DFT results

Within HSE06, anti-ThCr2Si2-type Gd$_{2}$BiO$_{2}$ is found to have a magnetic moment per atom of 2.8 Bohr magnetons per atom.
Within HSE06, MnFe$_{2}$Si (space group Fm$\bar{3}$m) is found to have a magnetic moment per atom of 2.2 Bohr magnetons per atom. In experiments on it, the saturation moment per atom is 0.525 μB (magnetization).
Rb$_{2}$PdCuF$_{6}$ (space group Fm$\bar{3}$m) (on the lattice of Rb2PdAgF6) was studied in PBEsol+SOC, where its magnetic moment per atom equals 0.0 Bohr magnetons per atom.
Within HSE06, Na3MnH6 (space group R-3) (-2.4% biaxial strain in the (11-20) plane) is found to have a magnetic moment per atom of 0.2 Bohr magnetons per atom.
Within LDA, NbV$_{3}$Au$_{4}$ (space group I4/mmm) (remark: doubtful: the run may have ended in a false, metastable or unconverged electronic or spin state) is found to have a magnetic moment per atom of 0.0 Bohr magnetons per atom.
Within MS2, Cd$_{2}$MnI$_{6}$ (space group P$\bar{3}$1m) is found to have a magnetic moment per atom of 0.6 Bohr magnetons per atom.
VSnS$_{2}$Se$_{2}$ (space group P$\bar{3}$m1) (on the lattice of NbSnS2Se2) was studied in r2SCAN+rVV10, where its magnetic moment per atom equals 0.2 Bohr magnetons per atom.
Co$_{2}$IrZn (space group P4/mmm) was studied in r²SCAN, where its magnetic moment per atom equals 1.2 Bohr magnetons per atom.
RbVI3 (space group P63/mmc) was studied in r²SCAN (remark: not the ground state), where its magnetic moment per atom equals 0.6 Bohr magnetons per atom.
Within LDA, ScSbNi$_{2}$O$_{6}$ (space group R3) (remark: not the ground state) is found to have a magnetic moment per atom of 0.4 Bohr magnetons per atom.
Co$_{3}$Ge (space group Pm$\bar{3}$m) was studied in HSE06, where its magnetic moment per atom equals 1.3 Bohr magnetons per atom.
Cs$_{2}$NaLiMn$_{2}$Te$_{4}$ (space group C222) was studied in PBEsol (remark: not the ground state), where its magnetic moment per atom equals 1.0 Bohr magnetons per atom.
YMn₂Ga₂C (space group P4/mmm, No. 123) was studied in HSE06, where its magnetic moment per atom equals 1.0 Bohr magnetons per atom.
Within PBEsol, Rb$_{2}$LiMoF$_{6}$ (space group Fm$\bar{3}$m) is found to have a magnetic moment per atom of 0.3 Bohr magnetons per atom.
cubic perovskite strontium ferrate(IV) (-1.5% biaxial strain in the (110) plane) was studied in HSE06, where its magnetic moment per atom equals 0.8 Bohr magnetons per atom. When unstrained SrFeO3 (Pm-3m) is measured, the saturation moment per atom is 0.7 μB (in a saturating field, 4 K, pulsed-field magnetization along [111]).
RuNi8 (space group I4/mmm) was studied in LDA, where its magnetic moment per atom equals 0.6 Bohr magnetons per atom.
Within PBEsol, ScCo$_{2}$Cd (space group C2/m) is found to have a magnetic moment per atom of 0.2 Bohr magnetons per atom.
TaCo$_{3}$ (space group Fmmm) was studied in optB86b-vdW, where its magnetic moment per atom equals 0.5 Bohr magnetons per atom.
Within OFR2, CdMn$_{2}$TiO$_{6}$ (space group R3) is found to have a magnetic moment per atom of 0.8 Bohr magnetons per atom.
Within r²SCAN, FeCo$_{2}$Ga (space group Fm$\bar{3}$m) (+0.75% uniaxial strain along [111]) is found to have a magnetic moment per atom of 1.3 Bohr magnetons per atom. Measurements on unstrained FeCo2Ga (Fm-3m) find a saturation moment per atom of 1.29 μB (at 4.2 or 5 K).
Within r²SCAN, Sc2TiInO (space group P4/mmm) is found to have a magnetic moment per atom of 0.3 Bohr magnetons per atom.
NiPtF6 (space group R-3) was studied in HSEsol, where its magnetic moment per atom equals 0.2 Bohr magnetons per atom. In the lab, NiPtF6 (R-3) shows a saturation moment per atom of 0.136 μB (LiSbF6 type, 4.2 K, magnetization vs 1/H).
Within HISS, Mn$_{2}$Co$_{3}$Ga (space group Cmmm) (remark: doubtful: it relaxed to a cell whose proportions differ from the given one's by over 8%) is found to have a magnetic moment per atom of 2.3 Bohr magnetons per atom.
MnFe$_{2}$ZnN (space group P4/mmm) (+1% biaxial strain in the (110) plane) was studied in rMS-RPBEl, where its magnetic moment per atom equals 1.6 Bohr magnetons per atom.
Within BEEF-vdW, Co$_{4}$Si (space group I4/m) (-1.5% uniaxial strain along [001], other dimensions held) is found to have a magnetic moment per atom of 0.9 Bohr magnetons per atom.
MoRuNiAl (space group F$\bar{4}$3m) (on the lattice of TiRuNiAl) was studied in rMS-RPBEl, where its magnetic moment per atom equals 0.3 Bohr magnetons per atom.
nickel carbodiimide (NiCN$_{2}$) (space group R$\bar{3}$m) (-1.5% biaxial strain in the (0001) plane) was studied in PBEsol, where its magnetic moment per atom equals 0.0 Bohr magnetons per atom.
Sc$_{2}$CrN$_{3}$ (space group C2/m) was studied in r²SCAN, where its magnetic moment per atom equals 0.0 Bohr magnetons per atom.
TiFe2Co2Au (space group Imm2) was studied in MVS (remark: doubtful), where its magnetic moment per atom equals 1.2 Bohr magnetons per atom.
CrCdAlF$_{6}$ (space group P312) was studied in r2SCAN+SOC, where its magnetic moment per atom equals 0.3 Bohr magnetons per atom.
FeRh$_{2}$In (space group P4/mmm) (at 6 GPa) was studied in LDA, where its magnetic moment per atom equals 1.0 Bohr magnetons per atom.
MnVCo$_{6}$Ga$_{4}$ (space group C2/m) was studied in mBEEF (remark: doubtful), where its magnetic moment per atom equals 0.6 Bohr magnetons per atom.